At the r²SCAN+D3(BJ) level, C8H18N2Te4 [C2/m] (at 2 GPa) (remark: without LO-TO splitting) shows a highest-frequency Γ mode without LO–TO splitting of 3143 cm-1. According to r²SCAN+D4, 87R-silicon carbide has a volume per atom of 10.3 Å3/atom. When SiC (R3m) is measured, the volume is 10.36 Å³/atom (diffraction).